| formula | symmetry | case | theory | remark | volume [Å³/atom] | measured |
|---|---|---|---|---|---|---|
| Sn2AsI | R-3m | at 6 GPa | LDA | - | 25.9 | - |
| w-BN | P63mc | -1.2% biaxial strain in the (0001) plane | PBE | - | 5.8 | unstrained BN (F-43m): volume = 5.91 Å³/atom (diffraction) |
| Li₂AgAl | F4̄3m, #216 | - | PET-MAD-S 1.6 (machine-learned potential) | - | 15.5 | volume = 16.00 Å³/atom (diffraction) |
| ordered Ta₀.₅Nb₀.₅Co₂ | P3̄m1, #164 | (0001) biaxial strain, ε = +2% | PBE | - | 13.0 | - |
| PbO | Pmn2₁, #31 | - | rev-vdW-DF2 | doubtful | 19.1 | PbO (P4/nmm): volume = 19.88 Å³/atom (300 K, diffraction) |
| Fe₅Co₃ | C2/m, #12 | (001) biaxial strain, ε = -2.4% | MACE-MPA-0 (machine-learned potential) | - | 11.4 | - |
| ordered Hf₀.₅Ti₀.₅C | C2/m, #12 | (100) biaxial strain, ε = +3.6% | PBEsol | - | 11.7 | - |
| InF₃ | R3̄c, #167 | - | PBEsol | - | 15.0 | volume = 15.19 Å³/atom (diffraction) |
| Na₆ZnSb₂ | C2/m, #12 | - | r2SCAN | - | 27.7 | - |
| MgZrOs₂C₄ | P4mm, #99 | (110) biaxial strain, ε = -2% | PBE | - | 12.1 | - |
| Pb₅C₃Ge₂ | Imm2, #44 | - | LDA | - | 21.3 | - |
| Tm₃FeCo₂Si₆ | Immm, #71 | - | PBE | - | 15.4 | - |